Compound & Symmetry & Method & Result & experiment \\
\hline
Lu7CsSe11 & Cmce, orthorhombic & HSEsol & calculated band gap 2.2 eV & - \\
ZnBa2Si2O7 & C2/c, monoclinic & B3LYP & heat of formation -3.0 eV per atom & - \\
ZnTa2O6 & P42/mnm & PBE0 & volume per atom 11 A^3/atom & ZnTa2O6 (Pbcn): volume 11.32 Å³/atom (diffraction) \\
potassium red bronze (Mo3KO9) & - & r2SCAN+D4 & volume per atom 13 A^3/atom & volume 13.59 Å³/atom (diffraction) \\
D024 Ni3Ti & - & DFT (PBE) & volume per atom 12 A^3/atom & volume 11.67 Å³/atom (diffraction) \\
3R-zirconium dichloride & - & HSE06+D3 & volume per atom 20 A^3/atom & volume 21.33 Å³/atom (diffraction) \\
Cs2HgCl4 (cesium tetrachloromercurate) & Pnma, orthorhombic & vdW-DF3-opt2 & elastic modulus C33 15.1 GPa; elastic modulus C44 1.4 GPa; elastic modulus C66 2.1 GPa & - \\
Ir2Gd & Fd-3m, cubic & DFT (PBE) & magnetic moment per atom 2.3 μB/atom & net moment 2.33 μB/atom (roughly, by magnetic measurements) \\